Q: What does DFT (LDA) give for SnPbMg2Se2Te2 (space group P3m1) (-1% biaxial strain in the (0001) plane)?
A: The calculated smallest valence-to-conduction band gap at the same k-point is 1.254 eV.

Task: estimate the SevenNet-0 (machine-learned potential) result for PbSnCdSe3 (space group Imm2, no. 44).
Answer: lowest ω_opt(Γ) (< 0 if imaginary) -52.39 cm-1

Task: estimate the DFT-PBEsol result for Co2NiPd3 (space group P3m1) (on the lattice of Co2NiCu3).
Answer: mean density of states in a window of roughly ±0.2 eV centred on EF 0.976 states/eV per atom, spin polarisation near the Fermi level -60.06 %, highest spin moment of any atom 1.793 μ_B and orbital contribution to the magnetic moment of the most magnetic element 0.067 μ_B

Task: estimate the SevenNet-0 (machine-learned potential) result for Ti2Cr6C4AsP3 (space group Cm).
Answer: formation enthalpy -0.5 eV per atom

Task: estimate the DFT-r2SCAN result for SrMg2Sb2O8 (space group R-3, no. 148) (+2.25% (0001) biaxial strain, out-of-plane dimension fixed).
Answer: electron effective mass m* 0.38 m_e

Q: What does DFT-HSE06 give for V2Ta2Mo3 (space group C2/m, no. 12)?
A: The calculated bandgap energy is 0.0 eV.

Task: estimate the PET-OMAD-S+D3(BJ) (machine-learned potential) result for C12H18Cd2Cl4N6Te2 (space group P-1, no. 2).
Answer: formation enthalpy -0.2 eV per atom

Q: What does DFT-HSE06 give for MoCo2NiSi5 (space group Cm) (+1% uniaxial strain along [001]) (remark: doubtful)?
A: The calculated bandgap energy is 0.2 eV.

Q: What does DFT-PBEsol give for β-tridymite SiO2 (space group P63/mmc) (+3.6% shear strain between [1-100] and [0001])?
A: The calculated bandgap energy is 5.4 eV.
In the lab, unstrained SiO2 (phase not stated) shows a band gap of 9.0 eV (300 K).

Task: estimate the DFT-PBEsol result for V2CrRh9 (space group P4/mmm, no. 123) (with the lattice vectors of V2CrCo9).
Answer: speed of sound (shear waves, polycrystal) 5.002 km/s and elastic Debye temperature θD 764.6 K

Q: What does optPBE-vdW give for Mg4Ta2Pd3Ir3 (space group P4/mmm)?
A: The mean density of states in a window of roughly ±0.4 eV centred on EF is 0.559 states/eV per atom.

Q: What does DFT-PBEsol give for V4Fe4Co (space group I4/mmm, no. 139) (remark: doubtful: it relaxed to a cell whose proportions differ from the given one's by over 8%)?
A: The mean density of states in a window of roughly ±0.2 eV centred on EF is 0.847 states/eV per atom, the spin polarisation near the Fermi level is -28.14 % and the highest spin moment of any atom is 0.525 μ_B.

Task: estimate the PET-MAD-S 1.6 (machine-learned potential) result for ZnTe (space group P6_422, no. 181) ((11-20) in-plane biaxial strain of -3.6%).
Answer: volume per atom 25 Å³ per atom
Experimentally, unstrained ZnTe (F-43m) has a volume of 28.22 Å³/atom (diffraction).

Task: estimate the DFT-r2SCAN result for Ga5P2AsSb2 (space group I-4m2) (-1% biaxial strain in the (001) plane).
Answer: strain along the (001) plane normal 0.858 %

Task: estimate the r²SCAN+rVV10 result for SnCl3F3Si (space group C2/m, no. 12).
Answer: formation enthalpy -1.8 eV per atom

Task: estimate the DFT-r2SCAN result for TaV2C (space group Cmcm, no. 63).
Answer: cell parameter a 3.081 angstrom, cell length b 8.845 angstrom, unit-cell edge length c 6.946 angstrom, ρ_calc 10.35 g cm⁻³ and nearest-neighbor distance averaged over all atoms 2.245 angstrom